In experiments on CdP2 (P43212), the band gap is 2.02 eV (single crystal, 293 K). With v2-sregTM, we obtain for orthorhombic CdP2 a calculated largest energy gap near the Fermi level of 1.460 eV and a calculated energy separation between the highest filled and lowest empty states of 1.460 eV.
With HSE06 hybrid DFT, we obtain for La substituting for Ba in BaPtCu in P-6m2 (1 in 8) a substitutional energy of -0.84 eV.
Calculations on Li2MnSiO4 in Pmn21 with PBEsol+SOC yield a largest local spin magnetic moment μ_spin of 4.383 μ_B and a magnitude of the largest atomic orbital magnetic moment of 0.001 μ_B.
With optB86b-vdW, we obtain for CuAl2Se4 in I-42m (remark: doubtful: it includes the strain energy of another functional's geometry) an E_f of -0.63 eV/atom.
With r2SCAN meta-GGA, we obtain for the (0001) surface of Co2PtNi3 in R-3m (6.2 Å film) a work function Φ of 4.74 eV.
With rVV10, we obtain for ZrSSe in Pmn21, orthorhombic an electron effective mass of 1.05 m_e.
Calculations on Cu2ZrTe3(001) surface in C2/m, monoclinic (14.3 Å thick) with r2SCAN meta-GGA yield a γ_surf of 0.34 J/m2.
Calculations on ZrTi2N3 in P-3m1, trigonal with optB86b-vdW yield a density of electronic states g(E) within roughly 0.4 eV on either side of the Fermi level of 0.378 states/eV per atom.
With r2SCAN meta-GGA, we obtain for SrNiCuSi in P-6m2, hexagonal a density of electronic states g(E) within roughly 0.4 eV on either side of the Fermi level of 0.463 states/eV per atom.
With HSE06 hybrid DFT, we obtain for In substituting for Ge in LaAuGe in P-6m2 (1 in 12) a substitutional energy of 0.61 eV.
Calculations on Ag substituting for Ru in Ti3MoRu2 in P4/mmm (1 in 8) with DFT (PBEsol) yield a substitutional energy of 1.70 eV.
With r2SCAN meta-GGA, we obtain for the (100) surface of NaBeP in P4/nmm (5.6 Å film) an EA of 2.82 eV.